## Ag2TeI6 [P-31m], isolated sheet, 1L
r2SCAN results
VBM depth below vacuum: 6.09 eV

## SrSnO3 (strontium stannate) [Cmcm], (110) facet, 9.2 Å thin film
HSE06 results
VBM depth below vacuum: 5.89 eV
expt.: SrSnO3 (Pnma): ionisation energy = 8.024 eV (film, 11 nm, in situ UPS)

## La2SeF2Cl2 [R-3m], isolated sheet, 1L
rVV10 results
VBM depth below vacuum: 6.78 eV

## SnCs2BrI3(100) slab [Immm], 11.5 Å thin film
HSE06 results
VBM depth below vacuum: 4.96 eV

## HgCd2S2Te(100) slab [I-4m2], 6.5 Å thin film
vdW-DF3-opt1 results
VBM depth below vacuum: 5.38 eV

## MgB4 (magnesium tetraboride) [Pnma], (001) facet, 7.4 Å thin film
HSE12s results
VBM depth below vacuum: 3.69 eV

## CdK2Rb2P2(11-20) slab [R-3m], 8.7 Å thin film
PBEsol results
VBM depth below vacuum: 2.78 eV

## ZnBe2Te3(010) slab [Cc], 18.3 Å thin film
r2SCAN+rVV10 results
VBM depth below vacuum: 5.41 eV

## AgCl (silver chloride) [P42/mnm], (110) facet, 22.5 Å thin film
rVV10 results
remark: doubtful: the cells may differ in a second way, such as a distortion that only some of them made, so their differences needn't come from the stated change
VBM depth below vacuum: 6.06 eV
expt.: AgCl (Fm-3m): ionisation energy = 6 eV (photoemission threshold)

## KTlCl4 [I41/a], (001) surface, 3.8 Å film
HSE12s results
VBM depth below vacuum: 8.92 eV

## BiNiLa(110) slab [F-43m], 4.7 Å thin film
r2SCAN results
VBM depth below vacuum: 3.28 eV

## Ca2MgWO6 [P21/c], (010) surface, 11.1 Å film
r2SCAN+D3(BJ)-ATM results
VBM depth below vacuum: 5.84 eV